{"compound": "PbPd3O8", "space_group": "Pm", "system": "temperature: 300", "method": "DFT (r2SCAN)", "c-axis lattice thermal conductivity at 300 K from the Boltzmann transport equation with r2SCAN [W/m-K]": 9.61}
{"compound": "NbZrTe", "space_group": "P4/nmm, tetragonal", "method": "r2SCAN+D4", "D_calc [g/cm3]": 7.29, "energy relative to competing phases [meV per atom]": 117, "D(E_F) [per eV per atom]": 0.85}
{"compound": "WBe3N4", "space_group": "Pmn21, orthorhombic", "method": "DFT (r2SCAN)", "calculated E_gap [eV]": 3.3}
{"compound": "Mg2La3As2S2", "space_group": "R-3m, rhombohedral", "method": "r2SCAN+rVV10", "magnetic moment per atom [μ_B/atom]": 0.0}
{"compound": "rock-salt MgS", "method": "r2SCAN+U+rVV10", "magnetic moment per atom [μ_B/atom]": 0.0}
{"compound": "Be7Ag2Te8", "space_group": "P-4m2, tetragonal", "method": "r2SCAN+rVV10", "formation energy [eV/atom]": -0.3}
{"compound": "SnPtS(010)", "space_group": "Pca21, orthorhombic", "method": "r2SCAN+rVV10", "γ_surf [J m⁻²]": 0.9}
{"compound": "β-B2O3", "space_group": "Cmc21", "system": "temperature: 300", "method": "DFT (r2SCAN)", "c-axis lattice thermal conductivity at 300 K from the Boltzmann transport equation with r2SCAN [W/m-K]": 113.49, "experimental value": "B2O3 (amorphous): thermal conductivity = 0.52 W/(m K) (298 K, hot-wire)"}
{"compound": "Al4Ir3Os(10-11)", "space_group": "R-3m, rhombohedral", "method": "DFT (r2SCAN)", "γ_surf [J m⁻²]": 3.0}
{"compound": "ordered AgTa0.5Nb0.5O3(01-12)", "space_group": "R3, rhombohedral", "method": "DFT (r2SCAN)", "γ_surf [J m⁻²]": 1.0}
{"compound": "Mo3Sb", "space_group": "Pm-3n", "method": "r2SCAN+rVV10", "volume [A^3/atom]": 16}
{"compound": "RuW2Te4", "space_group": "P-1", "system": "(100) surface", "method": "r2SCAN+rVV10", "γ_surf [J m⁻²]": 0.4}
{"compound": "MgSi4C4", "space_group": "R-3m, rhombohedral", "method": "hybrid DFT (HSE06)", "formation energy [eV/atom]": -0.2}
{"compound": "TaLuSr2S6(101)", "space_group": "P21/c, monoclinic", "method": "DFT (r2SCAN)", "γ_surf [J m⁻²]": 0.5}
{"compound": "paracostibite CoSbS(010)", "system": "spin-unpolarized", "method": "DFT (r2SCAN)", "γ_surf [J m⁻²]": 0.9}
{"compound": "orthorhombic MnCaO3", "method": "r2SCAN+U", "remark": "without scattering by spins", "κ_L along a at 300 K (BTE, r2SCAN+U) [W/m-K]": 8.97, "lattice contribution to the thermal conductivity along b at 300 K (Peierls–Boltzmann equation, r2SCAN with a Hubbard U correction) [W/m-K]": 8.88, "phonon thermal conductivity in the c direction at 300 K from the BTE with r2SCAN+U force constants [W/m-K]": 8.45, "largest principal value of the r2SCAN+U BTE lattice thermal conductivity tensor at 300 K [W/m-K]": 8.97, "average lattice thermal conductivity of the isotopically pure crystal at 300 K (BTE, r2SCAN+U) [W/m-K]": 8.82, "experimental value": "thermal conductivity = 3.5 W/(m K) (polycrystal, 295 K)"}
{"compound": "Li2Nb4O11", "space_group": "Cc", "method": "hybrid DFT (HSE06)", "calculated E_gap [eV]": 4.5}
{"compound": "GaNi2O4", "space_group": "Imma, orthorhombic", "method": "DFT (r2SCAN)", "calculated E_gap [eV]": 0.0}
{"compound": "Gd2CF2", "space_group": "P-3m1, trigonal", "method": "DFT (r2SCAN)", "modulus of rigidity [GPa]": 68, "Young's modulus (Y) [GPa]": 170}
{"compound": "ErNiZnSi2", "space_group": "I-4m2", "system": "compare: mixture", "method": "BEEF-vdW", "DFT formation energy E_form (BEEF-vdW) [eV/atom]": -0.603, "BEEF-vdW ensemble standard deviation of the formation energy [eV/atom]": 0.119, "spread of ΔE = E − E(competing-phase mixture) [meV per atom]": 13, "fraction of the ensemble in which it is lower in energy than the mixture of competing phases [%]": 2}
{"compound": "Ti3O4", "space_group": "P21/c", "method": "r2SCAN+U", "site magnetic moment (max.) [Bohr magnetons]": 1.21, "saturation magnetization [T]": 0.00, "energy of the lowest non-ferromagnetic order relative to the ferromagnetic state [meV per magnetic atom]": -107}
{"compound": "Mo4Sb6Te17", "space_group": "P312, trigonal", "method": "r2SCAN+rVV10", "volume [A^3/atom]": 31}
{"compound": "ordered Hg0.25Zn0.75S", "space_group": "P-43m, cubic", "system": "carriers: electrons", "method": "PBEsol, with the gap widened to HSE06's", "electronic dielectric constant with a scissor shift to the HSE06 band gap": 5.8, "ε_static (E_g widened to the HSE06 value)": 10.1}
{"compound": "ScO(021)", "space_group": "Pmmn, orthorhombic", "method": "DFT (r2SCAN)", "E_vac − E_F [eV]": 3.8}
{"compound": "In3Li2Ge3(101)", "space_group": "I-4m2, tetragonal", "method": "DFT-PBEsol", "γ_surf [J m⁻²]": 0.7}
{"compound": "V2CuK2O7", "space_group": "P-421m, tetragonal", "method": "r2SCAN+U", "formation energy [eV/atom]": -2.2}
{"compound": "In27Cs8Sb19", "space_group": "R3, rhombohedral", "method": "r2SCAN+rVV10", "K_0 [GPa]": 36}
{"compound": "TaV2O10P", "space_group": "P4/n, tetragonal", "method": "r2SCAN+U", "magnetic moment per atom [μ_B/atom]": 0.0}
{"compound": "VKCl6(21-1)", "space_group": "C2/c, monoclinic", "method": "r2SCAN+rVV10", "γ_surf [J m⁻²]": 0.2}
{"compound": "Nb6V3O11", "space_group": "P-3m1", "method": "HSE06, on the structure from r2SCAN+U", "high-frequency dielectric constant": 8.32}
{"compound": "Ga6Ni12Si", "space_group": "R-3, rhombohedral", "method": "DFT (r2SCAN)", "D_calc [g/cm3]": 8.83, "energy relative to competing phases [meV per atom]": 95, "cohesive energy (E_coh) [eV/atom]": 4.35, "D(E_F) [per eV per atom]": 0.57}
{"compound": "Os4Al4Ge3", "space_group": "P-4c2", "method": "DFT (r2SCAN)", "magnetic moment per atom [μ_B/atom]": 0.0}